Computed values

In2TeN (space group R-3m) / PBE / volume 21.0 Å³ per atom
MgZrN2 (space group R-3m) / PBE / volume 11.6 Å³ per atom
Rh2O3 (space group R-3c), -1.5% biaxial strain in the (10-10) plane / PBE / volume 10.7 Å³ per atom
Au9GdSi2 (space group I4_1/amd) / PBE+U / volume 18.9 Å³ per atom
ordered Ge0.25Si0.75 (space group P3m1), +2% biaxial strain in the (10-10) plane / PBEsol / volume 21.7 Å³ per atom
sillimanite (Al2SiO5) (space group Pnma) / PBEsol / volume 10.5 Å³ per atom [experimental value: volume 10.37 Å³/atom (diffraction)]
Al4N3P (space group P3m1) / PBEsol / volume 12.5 Å³ per atom
ZnMg6O7 (space group C2/m), -0.5% biaxial strain in the (100) plane / rigid-ion Morse (force field) / volume 9.4 Å³ per atom